First-principles data

According to LDA, Sc2Sn in P6_3/mmc has a density of states within about 0.2 eV of the Fermi energy of 1.509 states/eV per atom.

At the HSE06 level, BaAg2S2 in I4/mmm shows a calculated bandgap of 1.95 eV.

According to HSEsol+SOC, Nb3Ru in Immm has a volume per atom of 16.2 Å^3/atom.

At the HSE06 level, ZB GaAs shows a calculated bandgap of 1.39 eV. Experimentally, it has a band gap of 1.35 eV (direct).

At the r2SCAN level, Pb2SeTe in R-3m shows a calculated direct band gap of 0.885 eV. In experiments on PbSe0.5Te0.5 (alloy, Fm-3m), the band gap is 0.3 eV (300 K, optical gap).

At the HSE06 level, Cs3RbLi2P2 in Pm shows a volume per atom of 34.6 Å^3/atom.

At the HSE06 level, RbMg3ZnPAs2 in Pmm2 (using the CsMg3ZnPAs2 cell parameters) shows a calculated bandgap of 1.80 eV.

According to MACE-MPA-0 (machine-learned potential), BaScSiF in P4/nmm (-1.5% biaxial strain in the (100) plane) has a minimum optical phonon frequency ω_min at the Γ point (imaginary modes negative) of 60.05 cm^-1.

According to r2SCAN+D3(BJ), α-V2O5 in Pmmn (+3% biaxial strain in the (100) plane) has a minimum optical phonon frequency ω_min at the Γ point (imaginary modes negative) of 70.99 cm^-1, an ε_∞ (isotropic average) of 4.960 and a zero-frequency electronic refractive index (directional average) of 2.227. When unstrained V2O5 (Pmmn) is measured, the electronic permittivity is 4 and the refractive index is 2.42.

According to PBEsol, Cs3NaAuI2Cl in Pm (remark: doubtful) has a hole effective mass m_h* harmonically averaged over directions of 1.386 m₀.

According to PBEsol, K2CdGeCl6 in R3 has a calculated bandgap of 2.05 eV.

According to PET-MAD-S 1.6 (machine-learned potential), HfSc3Ga4Sb4 in I4mm (on the lattice of HfTi3Ga4Sb4) (remark: without LO-TO splitting) has a top zone-centre optical mode of 321 cm^-1.

According to revTPSS, HfTiCu in P4/nmm has a density of states within about 0.2 eV of the Fermi energy of 0.600 states/eV per atom.

At the HSE06 level, SnGeSi6 in Pm shows a ΔH_mix relative to SnSi3 (P2/m) and GeSi3 (P2/m) of 3.075 meV atom⁻¹.

According to PBEsol, NbCoNiSi2 in I-4m2 has a bulk modulus B_0 of 215 GPa.

According to HSE06, TiNH in F-43m has a calculated direct band gap of 1.413 eV.